First-principles data

Compound	Symmetry	System	measured	Functional	Remark	Volume [Å³/atom]
AgCu	Cmmm, No. 65	-	-	WC	-	14.2
CsKCAs₂	Cm, No. 8	superlattice with a 3 + 3 repeat	-	PBEsol	-	34.9
Al	Cmcm	-	Al (Fm-3m): volume 16.60 Å³/atom (diffraction)	PET-MAD-S 1.6 (machine-learned potential)	-	17.2
VAgAu	C2/m, No. 12	superlattice with a 2 + 2 repeat	-	r2SCAN	-	16.3
GdYRu₂Pd₂	Pmma, No. 51	superlattice with a 2 + 2 repeat	-	PBEsol	-	17.7
ordered InSe₀.₅S₀.₅	P4/mmm, No. 123	superlattice with a 3 + 3 repeat	-	HSE06	-	23.9
Ba3PtPd4Au4	P2	2 + 2 superlattice	-	r2SCAN	-	21.6
orthorhombic perovskite KNbO₃	-	-	volume 12.94 Å³/atom (diffraction)	HSE06	-	13.0
Y₄CdPdAg₂	P4/nmm, No. 129	superlattice with a 2 + 2 repeat	-	PBEsol	-	22.9
BiSbNb2O8	Cm	2 + 2 superlattice	-	PBEsol	-	13.7
Ge2AsP	Amm2	3 + 3 superlattice	-	PET-OMat-S (machine-learned potential)	-	19.7
ordered ScPtPdZn₀.₅Cd₀.₅	P4̄m2, No. 115	superlattice with a 2 + 2 repeat	-	r2SCAN	-	16.4
Y₂NiRh	Pmmn, No. 59	superlattice with a 2 + 2 repeat	-	r2SCAN+rVV10	-	21.4
ordered ZrIr₂Sn₀.₅Si₀.₅	Amm2, No. 38	superlattice with a 1 + 1 repeat	-	PET-OMAD-S (machine-learned potential)	-	16.5
Sr₃Ca₃SeTeS₄	P1, No. 1	superlattice with a 1 + 1 repeat	-	PET-OMat-S (machine-learned potential)	-	27.7
HfZrInN	P2/c	2 + 2 superlattice	-	r2SCAN	-	17.1
HfPb₂	Cmcm, No. 63	-	-	PET-MAD-S 1.6 (machine-learned potential)	doubtful: it relaxed to a cell whose proportions differ from the given one's by over 8%	25.3
Ca2Pd2Ga	Fdd2	-	-	r2SCAN	-	21.6
ordered CaSi₀.₅Ge₀.₅O₃	Fm3̄m, No. 225	superlattice with a 1 + 1 repeat	-	HSE06	-	9.7
TiNb2	Cmcm	-	-	HSE06	-	17.5
1T-NbS₂	-	-	-	LDA	-	17.8
ordered In₂Te₀.₅S₀.₅	C2/m, No. 12	superlattice with a 2 + 2 repeat	-	PBEsol	-	26.9
ordered Ta₀.₅Nb₀.₅Au₄Ag	P4/mmm, No. 123	superlattice with a 2 + 2 repeat	-	GAM	-	18.5
LaPdAlGa	Amm2, No. 38	superlattice with a 1 + 1 repeat	-	PBEsol	-	21.0